{"formula": "lead hexafluorozirconate (PbZrF6)", "sg": "Cmme", "xc": "PBE0", "volume [Å3/atom]": 14.3}
{"formula": "Cs2TaCl6", "sg": "Fm-3m", "xc": "r2SCAN+rVV10", "volume [Å3/atom]": 29.6, "measured": "volume 30.10 Å³/atom (200 K, diffraction)"}
{"formula": "RuFeSr2O6", "sg": "P4/mbm", "xc": "r2SCAN+U", "volume [Å3/atom]": 12.1}
{"formula": "Li3NaSiS4", "sg": "Cc", "xc": "r2SCANh", "volume [Å3/atom]": 19.6}
{"formula": "VCoCuBa3O8", "sg": "Cm", "xc": "r2SCAN+U", "volume [Å3/atom]": 15.3}
{"formula": "AcRbS2", "sg": "R-3m", "xc": "DFT (PBE)", "volume [Å3/atom]": 33.4}
{"formula": "cesium cobalt trichloride (CsCoCl3)", "sg": "P6_3/mmc", "xc": "r2SCAN+U+rVV10", "volume [Å3/atom]": 26.4, "measured": "volume 27.09 Å³/atom (diffraction)"}
{"formula": "UBa3N4", "sg": "Fmm2", "xc": "r2SCAN+rVV10", "volume [Å3/atom]": 20.5}
{"formula": "Ca2PCl", "sg": "R-3m", "xc": "r2SCAN meta-GGA", "volume [Å3/atom]": 25.4}
{"formula": "AuCsS", "sg": "Cmcm", "case": "NSP calculation", "xc": "r2SCAN meta-GGA", "volume [Å3/atom]": 34.0}
{"formula": "VPbSrI6", "sg": "R3", "xc": "DFT (PBE)", "volume [Å3/atom]": 46.4}
{"formula": "lutetium oxychloride (LuOCl)", "sg": "P4/nmm", "xc": "optB86b-vdW", "volume [Å3/atom]": 15.9}